Zn3Al2Zr3N8 in Cm, S substituting for N (site 5 of 6), 1 in 16 by HSE06 hybrid DFT -> calculated largest spacing between adjacent energy levels near the Fermi level 2.375 eV, calculated energy separation between the highest filled and lowest empty states 0.000 eV
NaNbS6 in Cc, neutral Na vacancy, 32-atom cell by DD-RSH-CAM -> calculated largest spacing between adjacent energy levels near the Fermi level 1.544 eV, calculated energy separation between the highest filled and lowest empty states 1.471 eV, net μ_spin per cell 1 μB, maximum site-projected spin moment 0.203 μB
ordered WS₁.₅Se₀.₅ in P2₁/m, No. 11, N_S (site 2 of 3), 8.33% N doping by r2SCAN meta-GGA -> calculated largest spacing between adjacent energy levels near the Fermi level 0.259 eV, calculated energy separation between the highest filled and lowest empty states 0.000 eV
potassium hexabromotellurate(IV) (K₂TeBr₆) in P2₁/c, No. 14, I_Br (site 2 of 3), 1/24 substitution by HSE06 hybrid DFT -> calculated largest spacing between adjacent energy levels near the Fermi level 3.006 eV, calculated energy separation between the highest filled and lowest empty states 3.006 eV; vs measured: undoped K2TeBr6 (P21/c): optical gap = 2.17 eV (optical)